Q: What does HSE06 give for YF3 (#221)?
A: The calculated energy gap is 9.31 eV.

Q: What does HSE06@PBE give for Ba2HfO4 (001) (#139) (t_film = 6.8 Å)?
A: The calculated energy gap is 3.83 eV.

Q: What does PBE0@PBE give for alpha-LiAlO2 (11-20) (#166) (t_film = 4.2 Å)?
A: The calculated energy gap is 4.90 eV.

Q: What does HSE06@PBE give for CsRbCl2 (10-10) (#164) (t_film = 16.0 Å)?
A: The calculated energy gap is 5.82 eV.

Q: What does PBEsol give for MoP (10-10) (#194) (t_film = 5.5 Å)?
A: The calculated energy gap is 0.00 eV.
Experiment gives bulk MoP (P-6m2) a band gap of 0 eV (a metal, no gap).

Task: estimate the HSE06 result for In4ScAlAs6 (P3m1).
Answer: calculated energy gap 1.18 eV

Task: estimate the r²SCAN result for Al (111) (t_film = 4.7 Å).
Answer: calculated energy gap 0.00 eV
Measurements on bulk Al (Fm-3m) find a band gap of 0 eV (a metal, no gap).

Task: estimate the r²SCAN result for RuCo3Ni2 (110) (#47) (t_film = 6.1 Å).
Answer: calculated energy gap 0.00 eV

Q: What does HSE06 give for ZnTe (110) (t_film = 4.2 Å)?
A: The calculated energy gap is 3.33 eV.
As measured, bulk ZnTe (F-43m) has a band gap of 2.26 eV.

Q: What does r2SCAN+D3(BJ)-ATM give for a 2D sheet of TaWS4 (#8) (2 monolayers)?
A: The calculated energy gap is 0.00 eV.

Task: estimate the LDA result for WMo2 (001) (#69) (t_film = 20.0 Å).
Answer: calculated energy gap 0.00 eV

Q: What does LDA give for a 2D sheet of BiSbTe3 (#12) (2 monolayers)?
A: The calculated energy gap is 0.39 eV.